Computed values

At the r2SCAN shifted to the HSE06 gap level, Tc(SeO$_{3}$)$_{2}$ [P2$_{1}$/c] shows a real part of the refractive index for E ∥ b at 589 nm of 1.97, a 589 nm index of refraction with vibration direction nearly normal to (001) of 1.98 and a RI at 589 nm (vibration direction 4° from a) of 2.14.
At the r²SCAN level, HfZrPd$_{2}$Sn$_{2}$ [Pm] shows an average Bader charge of Hf of 1.72 e, an average Bader charge of Zr of 1.66 e, an average Bader charge of Pd of -1.49 e and an average Bader charge of Sn of -0.20 e.
At the HSE06 level, Tl$_{2}$BaNbCl$_{8}$ [P2/m] shows a calculated direct band gap of 1.82 eV.
At the HSE06 level, MgGa$_{2}$Se$_{4}$ [P$\bar{4}$2m] shows a calculated direct band gap of 2.31 eV and a calculated band gap with SOC of 2.21 eV. As measured, MgGa2Se4 (defect chalcopyrite-like, tetragonal, I-4) has a band gap of 2.96 eV (powder, 300 K, UV-Vis-NIR diffuse reflectance).
According to r2SCAN+rVV10, Y$_{5}$GaTe$_{5}$ [C2/m] has an average Bader charge of Y of 1.75 e, an average Bader charge of Ga of -2.08 e and an average Bader charge of Te of -1.33 e.
At the r²SCAN level, PdAu$_{2}$Sn$_{3}$ [R$\bar{3}$c] shows a Pd 4d electron count per atom (filled states) of 9.3, a DOS-weighted average of E − E$_{F}$ over occupied Pd 4d states of -3.37 eV, an Au 5d electron count per atom (filled states) of 9.6, a DOS-weighted average of E − E$_{F}$ over occupied Au 5d states of -5.30 eV, a Sn 5s electron count per atom (filled states) of 1.6 and a DOS-weighted average of E − E$_{F}$ over occupied Sn 5s states of -7.27 eV.
At the r2SCAN+U+rVV10 shifted to the HSE06 gap level, NaTl2TiCl6 [P-1] shows a static refractive index n(0) of 1.92, an ε$_{∞}$ of 3.70, a n at 589 nm of 1.98, a Δn (long-wavelength limit) of 0.009, a birefringence value (Δn) at λ = 589 nm of 0.011 and an Abbe number of 24.
At the r²SCAN level, Sc4Rh3 [R-3m] shows an optical absorption per unit volume of a small spherical particle in water between 400 and 700 nm of 20 μm²/μm³ and an optical absorption per unit volume of a small spherical particle in water between 700 and 1350 nm of 5.1 μm²/μm³.
According to r²SCAN, Sc$_{2}$TiRu$_{2}$ [Cmmm] has a resistivity–mean free path product along the worst axis of 20.6 ×10⁻¹⁶ Ω m².
According to r²SCAN, WPt$_{14}$Cu [P4/mmm] has an interband ε$_{2}$ averaged over 800–2500 nm of 82.
At the r²SCAN level, Mg$_{3}$Co$_{2}$Al$_{7}$ [C2/c] shows an atomic volume of 16.7 Å³ per atom.
At the r2SCAN+U+rVV10 level, FrWCl$_{6}$ [C2/c] shows a formation energy of -1.36 eV per atom.
According to r²SCAN, SrCuZn2F8 [Cmmm] has a minimum copper–fluorine bond distance d$_{min}$ of 1.94 angstrom, a minimum zinc–fluorine bond distance d$_{min}$ of 2.02 angstrom and a minimum strontium–fluorine bond distance d$_{min}$ of 2.35 angstrom.
According to r2SCAN + spin-orbit coupling, Ca$_{2}$AlTaO$_{6}$ [C2/m] has a spin splitting of the valence band of 0.00 meV, an α (VB spin splitting) of 0.00 eV Å, a conduction-band spin splitting of 0.00 meV and a SOC-induced spin-splitting parameter α (conduction band) of 0.00 eV Å.
At the r²SCAN level, Cs$_{2}$C$_{2}$ [P$\bar{6}$2m] shows a calculated band-gap energy of 3.29 eV.
At the r2SCAN+U level, CaNiNpO$_{6}$ [C2/c] shows a net magnetization of 0.00 μB/atom.
According to HSE06, La$_{3}$CrTi$_{3}$O$_{12}$ [P1] has a calculated direct band gap of 3.32 eV.
According to r²SCAN, Hf3Ti2Ge3 [P63/mcm] has an average Bader charge of Hf of 1.15 e, an average Bader charge of Ti of 1.08 e and an average Bader charge of Ge of -1.87 e.
According to r²SCAN, AcBrF$_{2}$ [Cmcm] has an atomic volume of 22.1 Å³ per atom.
According to HSE06, Ba$_{2}$Sn [Pnma] has a calculated band-gap energy of 0.36 eV.
According to r²SCAN, V$_{2}$CoIr$_{9}$ [P4/mmm] has a DOS at the Fermi level (SOC included) of 0.67 per eV per atom and an atomisation energy per atom including spin-orbit effects of 6.29 eV per atom.
At the r²SCAN level, VRhIr2 [Amm2] shows a DOS at the Fermi level (SOC included) of 0.42 per eV per atom and an atomisation energy per atom including spin-orbit effects of 6.19 eV per atom.
At the r²SCAN level, Ni$_{5}$InTe [P4/mmm] shows an unscreened free-carrier plasma energy ħω_p of 3.56 eV, a lowest bare plasma energy over all polarisations of 3.30 eV, a lowest plasmon energy ħω_pl of 16.66 eV, a negative of the ratio of the real to the imaginary part of the permittivity at 633 nm of 0.73, an opaque-surface solar absorptance α$_{sol}$ of 35 % and a T$_{vis}$ of a 10 nm film of 33 %.
At the HSE06 level, CaF$_{2}$ [Fm$\bar{3}$m] shows a calculated direct band gap of 9.72 eV and a calculated band gap with SOC of 9.45 eV. Experiment gives it a smallest direct gap of 11.7 eV (fluorite, single crystal, Γ15-Γ1 interband transition, above exciton peak, reflection spectra) and a band gap of 12.0 eV (fluorite).